Calculated properties

formula & symmetry & system & experiment & functional & remark & result \\
\hline
Ag$_{2}$CuSn intermetallic & P3m1 & - & - & GGA-PBE & doubtful & mean magnitude of the group velocity on the Fermi surface 9.241 10⁵ m/s \\
CuAlTi$_{2}$O$_{6}$ (copper aluminum titanium oxide) & R3 & +1.2% isotropic strain within the (0001) plane & - & HSEsol & - & calculated smallest direct gap 2.257 eV \\
SrCaHf$_{2}$O$_{6}$ (strontium calcium hafnium oxide) & P4/mmm & at p = 6 GPa & - & GGA-PBE & - & relative volume change -3.321 % \\
Rb$_{5}$CuSe$_{3}$ (rubidium copper selenide) & P-62m & - & - & revPBE+D3(BJ) & - & calculated smallest direct gap 0.592 eV \\
Ga6AlAs6Sb & Cm & at 4 GPa & - & DFT-LDA & - & cell volume per atom 22.1 A^3/atom \\
TiWCo$_{6}$ intermetallic & P4/mmm & +1.5% isotropic strain within the (001) plane & - & EAM (force field) & - & energy relative to the unstrained structure 0.273 meV atom⁻¹; ⟨σ$_{∥}$⟩ (tension positive) 0.053 GPa \\
Cr$_{4}$Ni$_{2}$B (chromium nickel boride) & Fd-3m & - & - & GGA-PBE & - & lattice parameter a 10.66 Å \\
AlB2-type B$_{2}$Zr & P6/mmm & - & bulk modulus 240.1 GPa (single crystal, 300 K, rectangular parallelepiped resonance) & PET-OMat-S (machine-learned potential) & - & bulk modulus B$_{0}$ 226 GPa \\
NbWS$_{4}$ (niobium tungsten sulfide) & P-6m2 & +2% [11-20] uniaxial strain & - & PBE+D3(BJ) & - & average DOS within approximately ±0.2 eV of the Fermi level 0.430 states/eV per atom; energy relative to the unstrained structure 4.281 meV atom⁻¹; applied uniaxial stress (σ > 0 for tension) 3.702 GPa \\
fcc Ir & - & - & bulk modulus 370 GPa (fcc) & GGA-PBEsol & - & bulk modulus B$_{0}$ 390 GPa \\
InGaZnO$_{4}$ (indium gallium zinc oxide) & R3m & +2.4% isotropic strain within the (0001) plane & - & GGA-PBE & - & strain component in the direction normal to (0001) -2.305 % \\
ScN & F-43m & on the lattice of GaN & - & GGA-PBE & - & elastic stiffness constant C$_{12}$ 293.4 GPa; elastic stiffness constant C$_{44}$ 41.73 GPa \\